First-principles data

compound & space group & system & experimental value & theory & remark & result \\
\hline
Mo8P5 & Pm & - & - & r2SCAN, from the Fermi surface & - & ⟨ω$_p$⟩ 2.92 eV \\
CsNbN2 & Ima2 & no spin & - & r2SCAN & - & crystal density 4.99 g/cm^3; atomization energy per atom 5.18 eV per atom \\
TaInOF$_4$ & P$\bar{1}$ & - & - & r2SCAN+rVV10 & - & formation enthalpy -2.98 eV per atom \\
yttrium chloride (YCl$_3$) & P6$_3$/m & - & YCl3 (C2/m): volume = 31.05 Å³/atom (diffraction) & r2SCAN+rVV10 & - & volume 23.5 Å^3/atom \\
SnTiF$_6$ & R$\bar{3}$ & - & - & r2SCAN+rVV10 & - & crystal density 4.71 g/cm^3; atomization energy per atom 4.91 eV per atom \\
BiSnCs$_2$As & C2/m & - & - & r2SCAN & - & formation enthalpy -0.51 eV per atom \\
ReBiCs$_2$O$_6$ & P$\bar{1}$ & - & - & r2SCAN & - & calculated band gap E$_g$ 1.65 eV \\
Li5Sb4 & C2/m & - & - & r2SCAN+rVV10 & - & formation enthalpy -0.45 eV per atom \\
K2NiF4-type Rb2MgF4 & I4/mmm & - & - & r2SCAN & - & calculated minimum direct band gap 7.39 eV \\
Ni$_2$Y$_4$C$_5$ & Pmm2 & - & - & PBEsol, quasi-harmonic to first order & - & PBEsol coefficient of linear thermal expansion (CLTE) at 300 K, averaged over the three axes 8.1 ppm/K; average α$_L$ (PBEsol, 300–1000 K) 9.1 ppm/K; thermodynamic Gruneisen parameter γ$_{th}$ from PBEsol at T = 300 K 1.40; thermal pressure coefficient αK_T at 300 K (PBEsol) 3.35 MPa/K \\
MoTiB$_2$O$_8$ & I$\bar{4}$m2 & gap: HSE06, wavelength: 589, thickness: 500 & - & r2SCAN with independent particles and HSE06's gap, where absorption reaches 1 per μm & by direct transitions alone, 0.14 eV above the indirect gap & optical absorption edge taken at α = 1 μm⁻¹ 3.02 eV \\
BaZn$_3$V$_2$O$_{10}$H$_2$ & R$\bar{3}$m & - & volume = 12.01 Å³/atom (293 K, diffraction) & r2SCAN & - & volume 11.8 Å^3/atom \\